Computed values

Eu₃Sb₄S₉ (Pnma) by r2SCAN+rVV10 → unit cell dimension a 16.252 Å, cell parameter along the b axis 3.993 Å, unit cell dimension c 23.639 Å [measured: a = 16.495, b = 4.031, c = 23.843 Å (diffraction, on the paper's own axes)]
hcp Re (P6₃/mmc) by BLYP → unit cell dimension a 2.813 Å, unit cell dimension c 4.531 Å [measured: a = 2.761, c = 4.456 Å (295 K, x-ray diffraction)]
bertrandite (Be₄Si₂O₇(OH)₂) by r2SCAN0 → unit cell dimension a 8.665 Å, cell parameter along the b axis 15.167 Å, unit cell dimension c 4.541 Å [measured: a = 8.713, b = 15.268, c = 4.568 Å (diffraction, on the paper's own axes)]
hexagonal Laves phase ZrAl₂ by DFT-r2SCAN → unit cell dimension a 5.280 Å, unit cell dimension c 8.737 Å [measured: a = 5.282, c = 8.748 Å (Zn2Mg type)]
LiNO₃ (R-3c) by PBE0 → unit cell dimension a 4.694 Å, unit cell dimension c 15.251 Å [measured: a = 4.692, c = 15.22 Å]
rock-salt ZrN (Fm-3m) by rev-vdW-DF2 → unit cell dimension a 4.578 Å [measured: a = 4.61 Å (rock salt)]
tetragonal TlInTe₂ by MS2 → unit cell dimension a 8.461 Å, unit cell dimension c 7.164 Å [measured: a = 8.478, c = 7.186 Å (diffraction)]
α-Li₂O by MS2 → unit cell dimension a 4.554 Å [measured: a = 4.619 Å (antifluorite)]
CuInTe₂ (I-42d) by DFT-PBEsol → unit cell dimension a 6.179 Å, unit cell dimension c 12.389 Å [measured: a = 6.17 Å (chalcopyrite, 300 K)]
stephanite (Ag₅SbS₄) by RPBE (remark: it relaxed far from the starting structure) → unit cell dimension a 7.632 Å, cell parameter along the b axis 13.173 Å, unit cell dimension c 10.139 Å [measured: a = 7.873, b = 12.467, c = 8.583 Å (diffraction, on the paper's own axes)]
magnesiochromite (MgCr₂O₄) by rVV10 → unit cell dimension a 8.413 Å [measured: a = 8.344 Å (cubic normal spinel, 300 K, powder XRD)]
BaFe2Se3 (Pnma) by HSE06+D3 → unit cell dimension a 11.933 Å, cell parameter along the b axis 5.375 Å, unit cell dimension c 9.065 Å [measured: a = 11.883, b = 5.414, c = 9.141 Å (5 K, diffraction, on the paper's own axes)]
CsLaP₄O₁₂ (P2₁) by DFT-HSE06 → unit cell dimension a 7.276 Å, cell parameter along the b axis 9.355 Å, unit cell dimension c 8.911 Å, lattice parameter β 99.33 degrees
rutile CrO₂ by optB86b-vdW → unit cell dimension a 4.415 Å, unit cell dimension c 2.909 Å [measured: a = 4.41, c = 2.91 Å (tetragonal)]
phase II CsNO₃ by optB86b-vdW → unit cell dimension a 10.819 Å, unit cell dimension c 7.660 Å [measured: a = 10.95, c = 7.716 Å (II (trigonal), 298 K)]
rock-salt ThC (Fm-3m) by MS2 → unit cell dimension a 5.309 Å [measured: a = 5.346 Å (fcc)]
barite-type SrSO₄ by BEEF-vdW → unit cell dimension a 8.494 Å, cell parameter along the b axis 5.498 Å, unit cell dimension c 7.023 Å [measured: a = 8.371, b = 5.355, c = 6.87 Å (diffraction, on the paper's own axes)]
Na (Im-3m) by RPBE → unit cell dimension a 4.288 Å [measured: a = 4.23 Å (bcc)]
RhPb (P6/mmm) by r2SCANh → unit cell dimension a 5.683 Å, unit cell dimension c 4.445 Å [measured: a = 5.678, c = 4.428 Å (CoSn type, X-ray diffraction)]
PrLuSe₃ (Cmcm) by DFT (LDA) → unit cell dimension a 3.954 Å, cell parameter along the b axis 12.774 Å, unit cell dimension c 9.771 Å [measured: a = 4.005, b = 12.996, c = 9.865 Å (193 K, diffraction, on the paper's own axes)]
NdGaO₃ (Pnma) by RPBE → unit cell dimension a 5.682 Å, cell parameter along the b axis 7.874 Å, unit cell dimension c 5.510 Å [measured: a = 3.841 Å (perovskite, pseudocubic lattice parameter, on the paper's own axes)]
hexagonal YAlO₃ (P6₃/mmc) by rVV10 → unit cell dimension a 3.489 Å, unit cell dimension c 11.507 Å [measured: a = 3.68, c = 10.52 Å ((1,0)-type)]
CeAl₂ (Fd-3m) by DFT-r2SCAN → unit cell dimension a 7.990 Å [measured: a = 8.04 Å (C15 (Cu2Mg type))]
AlB2-type ZrB₂ by BEEF-vdW → unit cell dimension a 3.171 Å, unit cell dimension c 3.544 Å [measured: a = 3.169, c = 3.53 Å (hexagonal)]
hexagonal InGaO₃ by optB86b-vdW → unit cell dimension a 3.343 Å, unit cell dimension c 12.136 Å [measured: a = 3.31, c = 12.039 Å (diffraction)]
YbAl₂ (Fd-3m) by OFR2 → unit cell dimension a 7.772 Å [measured: a = 7.877 Å (Cu2Mg type)]
rutile OsO₂ by optB86b-vdW → unit cell dimension a 4.479 Å, unit cell dimension c 3.208 Å [measured: a = 4.51, c = 3.19 Å (tetragonal)]
alpha-FeP4 (P21/c) by vdW-DF3-opt2 → unit cell dimension a 4.610 Å, cell parameter along the b axis 13.659 Å, unit cell dimension c 6.994 Å, lattice parameter β 101.55 degrees
SrBi₂O₆ (P-31m) by DFT-r2SCAN → unit cell dimension a 5.571 Å, unit cell dimension c 5.369 Å [measured: a = 5.541, c = 5.34 Å (diffraction)]
hexagonal WC (P-6m2) by DFT-PBEsol → unit cell dimension a 2.899 Å, unit cell dimension c 2.827 Å [measured: a = 2.906, c = 2.837 Å (simple hexagonal, 298 K)]
PdPb2 (I4/mcm) by LAK → unit cell dimension a 7.193 Å, unit cell dimension c 6.153 Å [measured: a = 6.84, c = 5.82 Å (CuAl2 type (C16))]
magnetite (Fe3O4) (Fd-3m) by vdW-DF-cx → unit cell dimension a 8.294 Å [measured: a = 8.39 Å (spinel, 293 K)]